formula & space group & case & theory & mean atomic volume [Å^3/atom] & experimental value \\
\hline
At3Y & Cmcm, orthorhombic & - & r2SCAN+D3(BJ) & 40 & - \\
NbRuTa2 & P4/mmm, tetragonal & -1.5% biaxial strain in the (100) plane & OFR2 & 16 & - \\
Ag5Sr & F-43m, cubic & at 1.5 GPa & r²SCAN & 20 & Ag5Sr (P6/mmm) at ambient pressure: volume 21.47 Å³/atom (diffraction) \\
Cu2SiO3 & Cmc21 & -0.8% biaxial strain in the (100) plane & r2SCAN+D3(BJ) & 12 & - \\
C5Si3TiW & P3m1, trigonal & - & SevenNet-l3i5 (machine-learned potential) & 12 & - \\
AlV2Zn5 & C222, orthorhombic & - & HSE06 & 15 & - \\
ordered In0.4Al0.6N & R3m, rhombohedral & at 15 GPa & r²SCAN & 12 & - \\
MgO5Zr2 & Cmcm, orthorhombic & - & LDA & 13 & - \\
Sr6PtAg & Amm2 & - & LDA & 35 & - \\
bismuth(III) phosphate (BiPO4) & Cmcm, orthorhombic & - & HSE06 & 14 & BiPO4 (P21/m): volume 13.44 Å³/atom (diffraction) \\
CuGeSiZr & P4/nmm, tetragonal & - & HSEsol & 16 & - \\
Ca2In2La4OS & I4/mmm, tetragonal & - & r²SCAN & 29 & - \\
orthorhombic strontium zirconium oxide & Pnma, orthorhombic & - & rigid-ion Morse (force field) & 14 & volume 13.79 Å³/atom (diffraction) \\
AgCuZn2 & P6_3/mmc, hexagonal & - & PBEsol & 15 & - \\
AgGeInTe4 & I-4, tetragonal & - & MS-B86bl & 35 & - \\
plumbic chloride (PbCl4) & I-42m, tetragonal & at 4.5 GPa & PET-OMat-S+D3(BJ) (machine-learned potential) & 25 & PbCl4 (C2/c) at ambient pressure: volume 30.40 Å³/atom (150 K, diffraction) \\
Cr5W3 & P4/mmm, tetragonal & - & HSE06 & 13 & - \\
Mn2N & P63/mmc & +1.2% biaxial strain in the (0001) plane & vdW-DF-cx & 9 & - \\
ordered Al0.75Ga0.25P0.25As0.25Sb0.5 & Amm2, orthorhombic & - & HSE03 & 25 & - \\
Br4O4Sc3V & Fmm2, orthorhombic & - & rVV10 & 20 & - \\
NbCd2 & P6/mmm & - & PBEsol & 19 & - \\
Al3AsCd3Sb2Se3 & Cm, monoclinic & - & PET-MAD-S 1.6 (machine-learned potential) & 28 & - \\
MgSiPBi & I212121 & - & HSE06 & 26 & - \\
CdPb3S6Sn2 & Pm, monoclinic & - & PBEsol & 24 & - \\